DFT results

crystal & symmetry & system & method & remark & result & measured \\
\hline
HgZn$_{4}$Te$_{5}$ & Cm & - & PBE0@PBE & - & computed widest gap in the density of states around E$_{F}$ 1.742 eV; computed ε(lowest unoccupied) − ε(highest occupied) 1.742 eV & - \\
SnGeO$_{4}$ & Cmmm & N-for-O substitution (NO) (next to 2 Ge and 1 Sn), 1-in-16 replacement & PBE0 & - & computed widest gap in the density of states around E$_{F}$ 3.619 eV; computed ε(lowest unoccupied) − ε(highest occupied) 3.619 eV; total spin moment m$_{s}$ of the cell 1 Bohr magnetons; maximum local spin moment 0.639 Bohr magnetons & - \\
InAlN$_{2}$ & P3m1 & - & WC & - & computed widest gap in the density of states around E$_{F}$ 0.953 eV; computed ε(lowest unoccupied) − ε(highest occupied) 0.953 eV & Al0.5In0.5N (alloy, wurtzite, P63mc): optical gap 2.56 eV (film, sputtered on sapphire, degenerate n-type 10^20-10^21 cm-3, Burstein-Moss shifted) \\
Ga$_{2}$Al$_{3}$As$_{5}$ & P1 & - & PBEsol0 & - & computed widest gap in the density of states around E$_{F}$ 2.483 eV; computed ε(lowest unoccupied) − ε(highest occupied) 2.483 eV & - \\
24R-carborundum & - & N-for-C substitution (NC) (site 5 of 8), doped with 12.5% nitrogen & DFT (PBEsol) & doubtful & computed widest gap in the density of states around E$_{F}$ 0.984 eV & undoped SiC (24-layer polytype, R3m): band gap 2.73 eV (the lowest indirect exciton gap, at an unstated temperature) \\
CaFCl & Pmmn & Se-for-Cl substitution (SeCl), biaxial ε$_{∥}$ = +1.2% on (100), 25% Se & HSE06@PBE & - & computed widest gap in the density of states around E$_{F}$ 4.031 eV; computed ε(lowest unoccupied) − ε(highest occupied) 1.171 eV; total spin moment m$_{s}$ of the cell 1 Bohr magnetons; maximum local spin moment 0.346 Bohr magnetons & - \\
Sr$_{6}$AlGaN$_{6}$ & P$\bar{6}$ & neutral H in an interstitial position (H$_\text{i}$), 28 atoms per supercell & DFT (r2SCAN) & - & computed widest gap in the density of states around E$_{F}$ 0.719 eV; computed ε(lowest unoccupied) − ε(highest occupied) 0.000 eV & - \\
Pb$_{2}$HfTiO$_{6}$ & P4mm & neutral missing Hf atom (VHf), 40 atoms per supercell & hybrid DFT (HSE06) & doubtful & computed widest gap in the density of states around E$_{F}$ 1.713 eV & - \\
W$_{2}$S$_{3}$Se & P3m1 & Cl-for-Se substitution (ClSe), 1-in-4 replacement & DFT (PBE) & - & computed widest gap in the density of states around E$_{F}$ 0.491 eV; computed ε(lowest unoccupied) − ε(highest occupied) 0.000 eV & - \\
Hf$_{2}$TiVO$_{8}$ & P1 & neutral missing O atom (Va$_\text{O}$) (next to 2 Hf and 1 V), 36 atoms per supercell & hybrid DFT (HSE06) & doubtful & computed widest gap in the density of states around E$_{F}$ 1.059 eV & - \\
GeSi$_{2}$N$_{4}$ & Pm & - & PBEsol+D3 & - & computed widest gap in the density of states around E$_{F}$ 3.490 eV; computed ε(lowest unoccupied) − ε(highest occupied) 3.490 eV & - \\
As2Si3O9 & P63/m & - & DFT-LDA & - & computed widest gap in the density of states around E$_{F}$ 4.626 eV; computed ε(lowest unoccupied) − ε(highest occupied) 4.626 eV & - \\
ZnIn$_{2}$S$_{4}$ (zinc thioindate) & I4$_{1}$/amd & Ga-for-Zn substitution (GaZn), 1-in-4 replacement & WC & - & computed widest gap in the density of states around E$_{F}$ 0.754 eV; computed ε(lowest unoccupied) − ε(highest occupied) 0.000 eV & undoped ZnIn2S4 (phase not stated): band gap 2.6 eV (single crystal, photoelectric measurements) \\
AlGaO$_{3}$ & P$\bar{1}$ & neutral missing O atom (VO) (4-fold site), 30 atoms per supercell & HSE06@PBE & - & computed widest gap in the density of states around E$_{F}$ 4.211 eV; computed ε(lowest unoccupied) − ε(highest occupied) 4.211 eV & AlGaO3 (alloy, R-3c): band gap 6.45 eV (film, XPS energy-loss onset) \\
GeSi$_{2}$ & P1 & - & optB88-vdW & - & computed widest gap in the density of states around E$_{F}$ 0.600 eV; computed ε(lowest unoccupied) − ε(highest occupied) 0.600 eV & - \\
NaCuSe & P4/nmm & - & hybrid DFT (HSE06) & - & computed widest gap in the density of states around E$_{F}$ 1.260 eV; computed ε(lowest unoccupied) − ε(highest occupied) 1.260 eV & - \\
MgO & Fm-3m & neutral Mg vacancy, 32-atom cell & DFT-LDA & - & computed widest gap in the density of states around E$_{F}$ 4.709 eV; computed ε(lowest unoccupied) − ε(highest occupied) 0.000 eV & undoped MgO (Fm-3m): band gap 8.0 eV (probably optical gap) \\
CaHF & F-43m & - & PBE0@PBE & - & computed widest gap in the density of states around E$_{F}$ 7.027 eV; computed ε(lowest unoccupied) − ε(highest occupied) 7.027 eV & - \\
YAl3N4 & P3m1 & S substituting for N (site 2 of 4), 1 in 16 & DFT (PBE) & - & computed widest gap in the density of states around E$_{F}$ 2.100 eV; computed ε(lowest unoccupied) − ε(highest occupied) 0.000 eV & - \\
Al4TeSeS2 & P3m1 & Si substituting for Al (site 3 of 4), 1 in 16 & hybrid DFT (HSE06) & - & computed widest gap in the density of states around E$_{F}$ 0.394 eV; computed ε(lowest unoccupied) − ε(highest occupied) 0.000 eV & - \\
YAlO$_{3}$ (yttrium monoaluminate) & Imma & Zr-for-Y substitution (ZrY), 1-in-8 replacement & DFT (PBEsol) & - & computed widest gap in the density of states around E$_{F}$ 3.913 eV; computed ε(lowest unoccupied) − ε(highest occupied) 0.106 eV & - \\
Mg5ZnO6 & P2/m & Sb substituting for Zn, 1 in 4 & revPBE+D3(BJ) & - & computed widest gap in the density of states around E$_{F}$ 2.377 eV; computed ε(lowest unoccupied) − ε(highest occupied) 0.000 eV & - \\
Cd$_{2}$TeS & P$\bar{4}$m2 & - & DFT (PBE) & - & computed widest gap in the density of states around E$_{F}$ 0.451 eV; computed ε(lowest unoccupied) − ε(highest occupied) 0.451 eV & - \\
K2PtCl4 & P4/mmm & neutral Pt vacancy, 28-atom cell & HSE06+D3(BJ)-ATM & - & computed widest gap in the density of states around E$_{F}$ 2.993 eV; computed ε(lowest unoccupied) − ε(highest occupied) 0.000 eV; total spin moment m$_{s}$ of the cell 2 Bohr magnetons; maximum local spin moment 0.340 Bohr magnetons & - \\
Si$_{3}$H & - & neutral missing H atom (VH) in a sheet, 32 atoms per supercell & vdW-DF2 & - & computed widest gap in the density of states around E$_{F}$ 0.544 eV; computed ε(lowest unoccupied) − ε(highest occupied) 0.544 eV & - \\
ZnO (zinc monoxide) & - & neutral O interstitial (O$_\text{i}$), 36 atoms per supercell & DFT-LDA & - & computed widest gap in the density of states around E$_{F}$ 0.456 eV; computed ε(lowest unoccupied) − ε(highest occupied) 0.456 eV & undoped ZnO (wurtzite, P63mc): band gap 3.37 eV \\
NaH$_{2}$As$_{3}$O$_{9}$ & P$\bar{1}$ & neutral missing As atom (VAs) (site 1 of 3), 30 atoms per supercell & HSE06@PBE & - & computed widest gap in the density of states around E$_{F}$ 3.010 eV; computed ε(lowest unoccupied) − ε(highest occupied) 3.010 eV; total spin moment m$_{s}$ of the cell 3 Bohr magnetons; maximum local spin moment 0.613 Bohr magnetons & - \\
PbSnSTe & R3m & - & AM05 & - & computed widest gap in the density of states around E$_{F}$ 0.255 eV; computed ε(lowest unoccupied) − ε(highest occupied) 0.255 eV & - \\
MgScGaO$_{4}$ & R3m & Ti-for-Ga substitution (TiGa), 1-in-4 replacement & hybrid DFT (HSE06) & - & computed widest gap in the density of states around E$_{F}$ 4.341 eV; computed ε(lowest unoccupied) − ε(highest occupied) 0.693 eV; total spin moment m$_{s}$ of the cell 1 Bohr magnetons; maximum local spin moment 0.878 Bohr magnetons & - \\
rock-salt LiCl & Fm-3m & Mg substituting for Li, 1 in 27 & DFT-LDA & doubtful: the moment doesn't fit the electron count, so bands are partly filled on this k-mesh & computed widest gap in the density of states around E$_{F}$ 4.910 eV; computed ε(lowest unoccupied) − ε(highest occupied) 0.000 eV & undoped LiCl (Fm-3m): band gap 9.5 eV (approximate, exciton absorption not clearly separated, optical absorption) \\
Li$_{2}$CuSb & F$\bar{4}$3m & neutral H in an interstitial position (H$_\text{i}$), 32 atoms per supercell & DFT (PBEsol) & - & computed widest gap in the density of states around E$_{F}$ 0.251 eV; computed ε(lowest unoccupied) − ε(highest occupied) 0.000 eV & - \\
WMo3S8 & Imm2 & - & HSE06@PBE & - & computed widest gap in the density of states around E$_{F}$ 1.297 eV; computed ε(lowest unoccupied) − ε(highest occupied) 1.297 eV & - \\